Calculated properties

Task: estimate the DFT-PBEsol result for Ta2O5 [Cmmm].
Answer: calculated smallest valence-to-conduction band gap at the same k-point 2.790 eV
Measurements on Ta2O5 (Amm2) find a band gap of 4.0 eV (powder, diffuse reflectance).

Task: estimate the HSE06@PBE result for the zincblende SiGe(110) surface (hydrogen-terminated film, 9.9 Å thick).
Answer: calculated smallest valence-to-conduction band gap at the same k-point 1.769 eV

Task: estimate the DFT (LDA) result for the half-Heusler ScNiSb(110) surface (d_slab = 19.2 Å).
Answer: calculated smallest valence-to-conduction band gap at the same k-point 0.274 eV

Q: What does DFT (LDA) give for the (11-20) surface of Sc3AlN4 [R-3m] (7.8 Å film) (remark: doubtful: the gap is so narrow that the bands may be crossed or inverted)?
A: The calculated smallest valence-to-conduction band gap at the same k-point is 0.167 eV.

Q: What does DFT-PBE give for the (11-20) surface of Ga5P4As [R3m] (7.9 Å film)?
A: The calculated smallest valence-to-conduction band gap at the same k-point is 1.643 eV.
Experimentally, GaP0.8As0.2 (alloy, F-43m) has a smallest direct gap of 2.44 eV (polycrystal, 1e+17 carriers per cm³, 300 K, electroreflectance).

Q: What does DFT-HSE06 give for B1 PbSe?
A: The calculated smallest valence-to-conduction band gap at the same k-point is 0.552 eV.
As measured, it has a smallest direct gap of 0.29 eV (rocksalt, 300 K).

Q: What does DFT-HSE06 give for the zincblende BP(110) surface [F-43m, no. 216] (d_slab = 20.8 Å)?
A: The calculated smallest valence-to-conduction band gap at the same k-point is 2.283 eV.
Experiment gives BP (F-43m) a smallest direct gap of 4.25 eV (film, photo- and electroreflectance).

Task: estimate the HSEsol result for a 2D sheet of 1T-SnSe2 [P-3m1, no. 164] (2-layer).
Answer: calculated smallest valence-to-conduction band gap at the same k-point 1.562 eV
Experiment gives bulk SnSe2 (CdI2 type (C6), P-3m1) a smallest direct gap of 1.62 eV (direct transition, optical absorption).

Task: estimate the HSE03 result for the rhombohedral AgHF2(11-20) surface [R-3m, no. 166] (d_slab = 3.7 Å).
Answer: calculated smallest valence-to-conduction band gap at the same k-point 4.161 eV

Q: What does HSE03 give for the rhombohedral Ga4AlP5(11-20) surface [R3m, no. 160] (d_slab = 3.9 Å)?
A: The calculated smallest valence-to-conduction band gap at the same k-point is 2.670 eV.

Q: What does DFT-r2SCAN give for tetragonal Li2TiF6 [P42/mnm, no. 136]?
A: The calculated smallest valence-to-conduction band gap at the same k-point is 5.107 eV.

Q: What does HSE06@PBE give for the antifluorite Mg2Ge(111) surface (d_slab = 11.0 Å)?
A: The calculated smallest valence-to-conduction band gap at the same k-point is 1.349 eV.
As measured, bulk Mg2Ge (antifluorite, Fm-3m) has a smallest direct gap of 1.64 eV (E0 transition at k = 0, tentative assignment, electroreflectance).

Task: estimate the PBE0@PBE result for the (110) surface of AlN [F-43m] (12.4 Å film).
Answer: calculated smallest valence-to-conduction band gap at the same k-point 4.927 eV
As measured, AlN (F-43m) has a smallest direct gap of 5.93 eV (film, spectroscopic ellipsometry).

Task: estimate the HSE06@PBE result for the t-HfO2(100) surface (d_slab = 10.8 Å).
Answer: calculated smallest valence-to-conduction band gap at the same k-point 5.647 eV
In the lab, bulk HfO2 (monoclinic, P21/c) shows a smallest direct gap of 5.61 eV (powder, 300 K, diffuse reflectance).

Task: estimate the DFT-PBEsol result for a (001)-oriented surface of TiO2(B) [C2/m, no. 12] (d_slab = 6.3 Å).
Answer: calculated smallest valence-to-conduction band gap at the same k-point 2.796 eV
Measurements on bulk TiO2 (anatase, I41/amd) find a smallest direct gap of 3.5 eV.

Q: What does DFT-HSE06 give for trigonal InGaP2 [P3m1, no. 156]?
A: The calculated smallest valence-to-conduction band gap at the same k-point is 1.302 eV.
Experimentally, InGaP2 (alloy, F-43m) has a band gap of 1.9 eV (295 K).

Task: estimate the HSE06@PBE result for the α-quartz SiO2(0001) surface [P3121, no. 152] (d_slab = 7.4 Å).
Answer: calculated smallest valence-to-conduction band gap at the same k-point 5.437 eV
Experiment gives bulk SiO2 (P42/mnm) an optical gap of 8.75 eV (single crystal, 290 K, optical absorption threshold).

Q: What does DFT-HSE06 give for rock-salt RbBr [Fm-3m]?
A: The calculated smallest valence-to-conduction band gap at the same k-point is 5.417 eV.
In the lab, it shows an optical gap of 6.6 eV (lowest absorption peak).

Q: What does PBE0@PBE give for the (110) surface of chalcopyrite ZnSnP2 [I-42d] (6.0 Å film)?
A: The calculated smallest valence-to-conduction band gap at the same k-point is 1.647 eV.
Experimentally, bulk ZnSnP2 (I-42d) has a band gap of 1.66 eV.

Q: What does DFT-r2SCAN give for the rutile SnO2(001) surface (d_slab = 4.8 Å)?
A: The calculated smallest valence-to-conduction band gap at the same k-point is 1.251 eV.
In experiments on bulk SnO2 (rutile, P42/mnm), the band gap is 3.5 eV.

Task: estimate the r2SCAN+D3(BJ) result for a sheet of GaS [R-3m] (2 layers).
Answer: calculated smallest valence-to-conduction band gap at the same k-point 2.603 eV
In the lab, GaS (3-layer polytype, R-3m) shows a band gap of 2.55 eV (film, room-temperature photoluminescence).

Task: estimate the DFT (LDA) result for the tetragonal In2GaAs3(100) surface [I-4m2, no. 119] (d_slab = 4.2 Å).
Answer: calculated smallest valence-to-conduction band gap at the same k-point 1.093 eV

Task: estimate the DFT-HSE06 result for the trigonal SrCeO3(11-20) surface [P3m1, no. 156] (d_slab = 3.9 Å).
Answer: calculated smallest valence-to-conduction band gap at the same k-point 3.824 eV

Task: estimate the DFT-HSE06 result for the trigonal Li2SnN2(11-20) surface [P-3m1, no. 164] (d_slab = 4.9 Å).
Answer: calculated smallest valence-to-conduction band gap at the same k-point 1.490 eV